Simulation summary

Crystal; Space group; Method; Result; experiment
V3Ge; Cmcm; GGA-PBEsol; incompressibility 197 GPa; V3Ge (Pm-3n): bulk modulus = 170 GPa (300 K)
tetragonal RhTi; -; GGA-PBEsol; "density of states within about 0.2 eV of the Fermi energy 1.215 states/eV per atom; mean Fermi velocity ⟨vF⟩ 3.579 10⁵ m/s; Hill-averaged shear modulus GH 55.77 GPa; modulus of elasticity (Hill average) 153.7 GPa; c11 298.2 GPa; c12 148.5 GPa"; -